Computed values

Crystal & Space group & Case & Functional & Remark & Result & measured \\
\hline
Hg2 S1 Te1 & P3m1, No. 156 & - & LDA & - & volume 29.1 Å³/atom & - \\
In2 P1 Sb1 & P3m1, No. 156 & neutral Sb antisite on the In site (next to 1 P and 3 Sb), 36-site supercell & HSE06 & - & largest spin moment on one atom 0.023 μB & - \\
Bi2 Te3 & R$\bar{3}$m, No. 166 & freestanding sheet, 1 ML & PBE+D3(BJ) & - & electron affinity 4.32 eV & Bi2 Te3 (R-3m): electron affinity 5.2 eV \\
Hf2S & P63/mmc & Zr substituting for Hf, under -0.8% of biaxial strain in the (0001) plane, 25% Zr & WC & - & density of states within about 0.4 eV of the Fermi level 0.475 states/eV per atom & - \\
Au1 Pd1 & R$\bar{3}$m, No. 166 & - & PBE & doubtful & density of states within about 0.2 eV of the Fermi level 0.624 states/eV per atom & - \\
Ba2 O6 Pb1 Ti1 & Fm$\bar{3}$m, No. 225 & - & PBE & - & lattice constant a 8.348 Å & - \\
Cr1 F3 & R$\bar{3}$c, No. 167 & neutral interstitial Cr, supercell size: 32 atoms, chemical potential limit: F-rich & r²SCAN+rVV10 & doubtful: it includes the strain energy of another functional's geometry & defect formation energy 14.80 eV & - \\
Ge2SSe & P21/m & sheet, 2 layers & HSE06@PBE & - & theoretical smallest direct gap 1.770 eV & bulk Ge2SSe (alloy, Pnma): smallest direct gap 1.38 eV (polarised absorption and photoreflectance) \\
rock-salt YN & - & neutral Li interstitial, 32-site supercell & PBE & doubtful & net spin moment of the cell 0.308 μB; largest spin moment on one atom 0.005 μB & - \\
Cu1 La1 O1 Se1 (100) & P4/nmm, No. 129 & 8.1-Å-thick slab & rVV10 & - & theoretical smallest direct gap 1.255 eV & bulk Cu1 La1 O1 Se1 (P4/nmm): band gap 2.8 eV (direct) \\
Mg5Zn2O7 & C2/m & (100) surface, 9.4 Å film & PBEsol & - & mean distance to the nearest neighbour 2.039 Å; distance between the film's outermost nuclei 8.735 Å; shortest distance between two atoms 1.974 Å & - \\
hexagonal La$_2$O$_3$ & - & Zr replacing La, 1 of 12 replaced & rVV10 & doubtful: it includes the strain energy of another functional's geometry & substitution energy 2.10 eV & - \\
Co2 Fe1 Mn1 (010) & Imm2, No. 44 & 6.0-Å-thick slab & PBE & - & work function 4.51 eV & - \\
NaCl-type YbS & - & - & r2SCAN & - & volume 21.5 Å³/atom & volume 22.87 Å³/atom (diffraction) \\
Ge2BiSbTe5 & Cm & (010) surface, 6.1 Å film & r2SCAN & - & ionization energy 4.51 eV & - \\
Mg1 Te3 Zn2 & Pmm2, No. 25 & neutral missing Zn atom (site 2 of 3), 24-atom cell, μ$_i$ = μ$_i$(pure element) & PBE & - & defect formation energy 2.52 eV & - \\
Ga1 In1 P1 Sb1 & P3m1, No. 156 & - & MACE-MPA-0 (machine-learned potential) & - & volume 28.2 Å³/atom & - \\
Cd3 Se4 Zn1 & P3m1, No. 156 & - & Stillinger-Weber (force field) & - & volume 26.3 Å³/atom & - \\
MnS & R-3m & Cd substituting for Mn, 1 in 14 & SevenNet-l3i5 (machine-learned potential) & - & substitution energy 0.47 eV & - \\
Br1 Mo1 P1 & P6$_3$mc, No. 186 & freestanding sheet, 1 ML & LDA & - & cleavage energy 0.74 J/m2 & - \\
Mn2 P1 & P$\bar{6}$2m, No. 189 & - & PBEsol & - & density of states within about 0.4 eV of the Fermi level 0.909 states/eV per atom; spin polarisation near the Fermi level 20.30 %; largest spin moment on one atom 2.539 μB & ordered moment 1.68 μB (hexagonal, for Mn, 4.2 K, Mn II site) \\
C1 Ge2 Si4 & Cm, No. 8 & Co replacing Si (site 1 of 8), 1 of 16 replaced & GFN1-xTB (tight binding) & - & density of states within about 0.4 eV of the Fermi level 0.233 states/eV per atom & - \\
orthorhombic Ag$_2$SO$_4$ (001) & - & 12.3-Å-thick slab & LAK & - & ionization energy 6.59 eV & - \\
Hf1 O8 Sn1 Zr2 & P$\bar{1}$, No. 2 & - & optB88-vdW & - & hole mass (harmonic mean over directions) 1.869 m_e & - \\
Al3GaN4 & P-43m & - & HSE06@PBE & - & theoretical band gap 4.68 eV & Al0.75Ga0.25N (alloy, wurtzite, P63mc): band gap 5.25 eV (film, 300 K, deep-UV photoluminescence) \\
Ag3 Cu1 O2 & Ibam, No. 72 & - & PBE & - & energy of formation -0.13 eV/atom & - \\
Ge1 Hg2 O4 & Fddd, No. 70 & - & PBE0@PBE & - & theoretical widest gap near the Fermi level 3.027 eV; theoretical gap between filled and empty levels 3.027 eV & - \\
LaNdH6 & R-3m & Sr substituting for Nd, 1 in 4 & LDA & - & substitution energy 0.85 eV & - \\
As1 Nb4 P5 Ta2 & Cm, No. 8 & neutral missing Nb atom (site 2 of 4), 36-atom cell, μ$_i$ = μ$_i$(pure element) & PBE & doubtful: it includes the strain energy of another functional's geometry & defect formation energy 4.26 eV & - \\
Bi1 Li2 Nb1 O6 & R$\bar{3}$, No. 148 & - & SevenNet-l3i5 (machine-learned potential) & - & volume 11.7 Å³/atom & - \\
Zn2PBr & P3m1 & - & SevenNet-l3i5+D3(BJ) (machine-learned potential) & - & energy of formation -0.42 eV/atom & - \\
Cl2 Sb2 W1 Zr1 & P$\bar{6}$m2, No. 187 & neutral F interstitial, 24-site supercell & vdW-DF2 & - & density of states within about 0.4 eV of the Fermi level 0.461 states/eV per atom & - \\